First-principles data

With Hartree-Fock, we obtain for Mg3HgO4 [P3m1] a computed electronic band gap of 8.89 eV.

Calculations on MgZnSi2N4 [I-4] with HSE06 yield a computed electronic band gap of 4.62 eV.

With HSE06, we obtain for Ta3TiC2 [Pm] a computed electronic band gap of 0.00 eV.

Calculations on LaBiAl2O6 [Imm2] (uniaxial strain ∥ [100]: +3%) with LDA (remark: doubtful: this method may have relaxed the cell to another structure than the given one) yield a computed electronic band gap of 2.81 eV.

Calculations on TiMnSn2O8 [Immm] with HSE06 yield a computed electronic band gap of 1.72 eV.

Experimentally, SiSe2 (phase not stated) at ambient pressure has a band gap of 2.4 eV. Calculations on SiSe2 (silicon diselenide) [Ibam] (4 GPa) with QSGW yield a computed electronic band gap of 2.87 eV.

Experimentally, Mg3N2 (Ia-3) has a band gap of 2.8 eV. Calculations on Mg3N2 [R-3c] with B1WC yield a computed electronic band gap of 2.33 eV.

With HISS, we obtain for TiWP2 [P-3m1] a computed electronic band gap of 0.00 eV.

Calculations on Hf3Ru2Cu [P4/mmm] with PBEsol+DMFT yield a computed electronic band gap of 0.00 eV.

Calculations on K3NaH2O2Cl2 [Pm] with LDA yield a computed electronic band gap of 3.54 eV.

In experiments on Al (phase not stated), the band gap is 0 eV (a metal, no gap). Calculations on Al [Im-3m] with HSEsol yield a computed electronic band gap of 0.00 eV.

With HSE06, we obtain for HgGaAlTe4 [I-4] a computed electronic band gap of 1.85 eV.

Calculations on BaY2O4 (barium yttrium oxide) [Cmcm] (at the lattice parameters of BaLa2O4) with HSE12s yield a computed electronic band gap of 4.81 eV.

With HSE06, we obtain for BeZnGe2As4 [I-4] a computed electronic band gap of 1.29 eV.

Calculations on AuPt2Zn [I-4m2] ((001) biaxial strain, ε = -3%) with HSE06 yield a computed electronic band gap of 0.00 eV.

Calculations on Al5P2As2Sb [R3m] (at 1.5 GPa) with PBEsol yield a computed electronic band gap of 0.17 eV.

Calculations on InAl3PAs3 [Pmm2] (uniaxial strain ∥ [010]: -2%) with HSE06 yield a computed electronic band gap of 1.78 eV.

Calculations on ZrTiAu [Imma] with OFR2 yield a computed electronic band gap of 0.00 eV.

With HSE03, we obtain for NaICl2 [R-3m] a computed electronic band gap of 3.25 eV.

As measured, unstrained Ba2InO3F (P4/nmm) has a band gap of 4.28 eV (powder, diffuse reflectance). With evGW@r2SCAN, we obtain for Ba2InO3F [P4/nmm] ((001) biaxial strain, ε = -2%) a computed electronic band gap of 4.27 eV.

Calculations on Cd4Cl3FAt4 [I-42m] with rVV10 (remark: doubtful: the gap is so narrow that the bands may be crossed or inverted) yield a computed electronic band gap of 0.13 eV.

Calculations on BaSrO2 [Pmma] (1/1 SL) with HSE06 yield a computed electronic band gap of 3.81 eV.

In experiments on In0.5Ga0.5N (alloy, wurtzite, P63mc), the band gap is 1.75 eV (film, 295 K, optical absorption). Calculations on InGaN2 [R3m] (8 GPa) with r2SCAN yield a computed electronic band gap of 0.68 eV.

Calculations on GaNbO4 (gallium niobate) [C2/m] with HSE06 yield a computed electronic band gap of 5.13 eV.